| Crystal | Space group | Case | Functional | Remark | Volume [A^3/atom] | expt. |
|---|---|---|---|---|---|---|
| Pb2CoSbO6 | Fm-3m | - | rSCAN | doubtful: the cells may be in different spin or electronic states, so their differences needn't come from the stated change | 12.4 | - |
| Ni2Co3RuSi4 | P2/m | - | GFN1-xTB (tight binding) | - | 12.8 | - |
| Co5CuP | P4/mmm | - | optPBE-vdW | - | 11.5 | - |
| Sn2Ge5Se3Te4 | Cm | +3% biaxial strain in the (100) plane | SevenNet-l3i5 (machine-learned potential) | - | 29.4 | - |
| MnAs2O6 | P-31m | - | PBEsol | - | 10.5 | - |
| ordered HgSe0.8Te0.2 | P3m1 | - | BEEF-vdW | - | 33.3 | - |
| CHN5O3 | Cc | -2.4% axial strain in the [001] direction | rVV10 | doubtful: two programs disagree under rVV10 | 10.9 | unstrained CHN5O3 (Cc): volume 11.22 Å³/atom (173 K, diffraction) |
| Ga5AlP2Sb4 | C2 | (001)-plane biaxial strain: -1.6% | PET-MAD-S 1.6 (machine-learned potential) | - | 25.3 | - |
| Li2HgSiS2Se2 | Fmm2 | - | PET-OMat-S (machine-learned potential) | - | 22.9 | - |
| Nb2Ni | Fmmm | Fmm2-type ordering | r²SCAN+rVV10 | - | 15.3 | - |
| Pb2CaB2Se6 | C2/m | - | N12 | - | 26.8 | - |
| Sr2HfSe4 | P21/m | - | PET-OMat-S (machine-learned potential) | - | 31.5 | - |
| Zn2SnTe4 | I-42m | - | LDA | - | 30.3 | - |
| InAl3N2As2 | R3m | - | vdW-DF2 | - | 19.5 | - |
| HfZrTi2O8 | Cm | (001)-plane biaxial strain: -1.6% | PBEsol | - | 12.6 | - |
| In4AlN4As | R3m | - | PET-OMat-S (machine-learned potential) | - | 17.0 | - |